TiMnIrGe (F-43m) was studied in PBEsol0, where its calculated largest gap near EF equals 1.893 eV and its calculated HOMO-LUMO gap equals 1.893 eV.
Within B1WC, In5Al3P8 (Cm, monoclinic) is found to have a calculated largest gap near EF of 2.218 eV and a calculated HOMO-LUMO gap of 2.218 eV.
MgTa2S4 (Imm2, orthorhombic) was studied in r2SCAN+SOC, where its calculated largest gap near EF equals 0.243 eV and its calculated HOMO-LUMO gap equals 0.243 eV.
A neutral Pt antisite on the Si site in Ti5Pt5Ge3Si2 (Imm2, orthorhombic) (30-atom supercell) was studied in HSE06 (remark: doubtful: the moment doesn't fit the electron count, so bands are partly filled on this k-mesh), where its calculated largest gap near EF equals 0.845 eV, its calculated HOMO-LUMO gap equals 0.000 eV, its cell spin magnetic moment equals 1 μ_B and its maximum atom-resolved spin moment equals 0.195 μ_B.
P substituting for O (3-fold site) in YSeO3F (P21/c) (1 in 12) was studied in HISS, where its calculated largest gap near EF equals 2.635 eV, its calculated HOMO-LUMO gap equals 2.635 eV and its cell spin magnetic moment equals 1 μ_B.
A neutral As antisite on the P site in In5P4As (I-4, tetragonal) (30-atom supercell) was studied in B3LYP, where its calculated largest gap near EF equals 1.526 eV and its calculated HOMO-LUMO gap equals 1.526 eV.
Sr2NH (R-3m, rhombohedral) was studied in SOGGA11-X, where its calculated largest gap near EF equals 4.489 eV and its calculated HOMO-LUMO gap equals 4.489 eV.
tetradymite Bi2Te2S was studied in HSE06+D3(BJ), where its calculated largest gap near EF equals 0.549 eV and its calculated HOMO-LUMO gap equals 0.549 eV. Experimentally, it has a band gap of 0.22 eV (polycrystal, from the Seebeck coefficient against temperature).
Ge substituting for Ga in Ga2SiS (I-42d, tetragonal) (site fraction 1/20) was studied in r2SCAN, where its calculated largest gap near EF equals 0.743 eV and its calculated HOMO-LUMO gap equals 0.381 eV.
Within HSE06, Cr substituting for Ni in Ba3NiO4 (R-3c, rhombohedral) (site fraction 1/4) (remark: doubtful) is found to have a calculated largest gap near EF of 1.411 eV.
AgBi3O4Br2 (Amm2, orthorhombic) was studied in SCAN+rVV10, where its calculated largest gap near EF equals 1.995 eV and its calculated HOMO-LUMO gap equals 1.995 eV.
Te substituting for Po in Rb2PoBr6 (Fm-3m, cubic) (site fraction 1/4) was studied in r2SCAN, where its calculated largest gap near EF equals 2.380 eV and its calculated HOMO-LUMO gap equals 2.380 eV.
Cd4Zn3S6Se (R3m) was studied in HSE06, where its calculated largest gap near EF equals 1.714 eV and its calculated HOMO-LUMO gap equals 1.714 eV.
Zn8S4Se3Te (P3m1, trigonal) was studied in optB88-vdW, where its calculated largest gap near EF equals 0.309 eV and its calculated HOMO-LUMO gap equals 0.309 eV.
Within M06-HF, CdSn3Zn2O6 (Cm) is found to have a calculated largest gap near EF of 8.101 eV and a calculated HOMO-LUMO gap of 8.101 eV.
Sr2SnS3Se (Ama2) was studied in HSE06, where its calculated largest gap near EF equals 3.217 eV and its calculated HOMO-LUMO gap equals 3.217 eV.
Lu substituting for Y in 2H-YCuO2 (P63/mmc, hexagonal) (site fraction 1/8) was studied in DSH, where its calculated largest gap near EF equals 4.915 eV and its calculated HOMO-LUMO gap equals 4.915 eV. In the lab, undoped YCuO2 (phase not stated) shows an optical gap of 3.5 eV.
Within HSE06, Cl substituting for O in Ba2UNiO6 (Fm-3m) (1 in 18) (remark: doubtful) is found to have a calculated largest gap near EF of 2.253 eV.
Within r2SCAN+rVV10, Cd substituting for Mg (site 1 of 3) in Mg2ZnO3 (Cmmm, orthorhombic) (site fraction 1/16) is found to have a calculated largest gap near EF of 2.745 eV and a calculated HOMO-LUMO gap of 2.745 eV.
Within r2SCAN0, the neutral Hf vacancy in La2HfO5 (Cmcm, orthorhombic) (48-atom supercell) (remark: doubtful) is found to have a calculated largest gap near EF of 2.795 eV.
S substituting for O (2-fold site) in LuSeO3Cl (Pnma, orthorhombic) (site fraction 1/12) was studied in WC, where its calculated largest gap near EF equals 3.471 eV and its calculated HOMO-LUMO gap equals 3.471 eV.
Within r2SCAN, Ge substituting for Sb (site 1 of 4) in Al7P2AsSb4 (R3m, rhombohedral) (site fraction 1/16) (remark: doubtful: the moment doesn't fit the electron count, so bands are partly filled on this k-mesh) is found to have a calculated largest gap near EF of 0.629 eV and a calculated HOMO-LUMO gap of 0.000 eV.
In substituting for Ga (site 1 of 4) in Ga6PAs5 (Pmm2) (1 in 24) was studied in HSE06, where its calculated largest gap near EF equals 1.491 eV and its calculated HOMO-LUMO gap equals 1.491 eV.
Au substituting for Mg in MgGeAs2 (I-42d) (1 in 8) was studied in mBJ, where its calculated largest gap near EF equals 1.010 eV and its calculated HOMO-LUMO gap equals 0.000 eV.
Within revPBE0, monoclinic ZnP2 is found to have a calculated largest gap near EF of 2.196 eV and a calculated HOMO-LUMO gap of 2.196 eV. Experimentally, ZnP2 (P21/c) has a band gap of 1.6 eV (beta, monoclinic, exciton optical spectroscopy).
A neutral Ge antisite on the S site (site 3 of 3) in a sheet of InGeS3 (30-atom supercell) was studied in HISS, where its calculated largest gap near EF equals 1.540 eV and its calculated HOMO-LUMO gap equals 1.540 eV.
Zn2SSe (Pmm2) was studied in HSE06, where its calculated largest gap near EF equals 2.780 eV and its calculated HOMO-LUMO gap equals 2.780 eV.
Zn substituting for Ga in GaAl3BAs5 (R3m, rhombohedral) (site fraction 1/4) was studied in r2SCAN, where its calculated largest gap near EF equals 0.248 eV.
The neutral Sn vacancy in Pb3SnS4 (P21/m, monoclinic) (32-atom supercell) was studied in HSE06, where its calculated largest gap near EF equals 0.726 eV and its calculated HOMO-LUMO gap equals 0.726 eV.
Within LDA, Ag substituting for Cu in Cu2CdGeTe4 (I-42m, tetragonal) (site fraction 1/8) is found to have a calculated largest gap near EF of 0.215 eV and a calculated HOMO-LUMO gap of 0.000 eV.
Within HSE06, neutral Li at an interstitial site in RbMgBiCl6 (P312, trigonal) (27-atom supercell) is found to have a calculated largest gap near EF of 2.220 eV, a calculated HOMO-LUMO gap of 2.031 eV, a cell spin magnetic moment of 1 μ_B and a maximum atom-resolved spin moment of 0.469 μ_B.
Within LDA, Al substituting for Ga in orthorhombic LaGaO3 (Pnma) (12.5% Al) is found to have a calculated largest gap near EF of 3.809 eV and a calculated HOMO-LUMO gap of 3.809 eV. Experiment gives undoped LaGaO3 (orthorhombic perovskite, Pnma) a band gap of 4.4 eV.